LuRu2Si2 in I4/mmm by LDA → cell volume per atom 16 Å³ per atom [expt.: volume 16.11 Å³/atom (diffraction)]
ordered TiNb₀.₅Ta₀.₅N₂ in Cmmm by r²SCAN → cell volume per atom 10 Å³ per atom
NaCl-type SrSe, under an applied pressure of 4 GPa by PET-OMat-S (machine-learned potential) → cell volume per atom 29 Å³ per atom [expt.: SrSe (Fm-3m) at ambient pressure: volume 30.23 Å³/atom (diffraction)]
BaGaSnH in P3m1 by GGA-PBEsol → cell volume per atom 23 Å³ per atom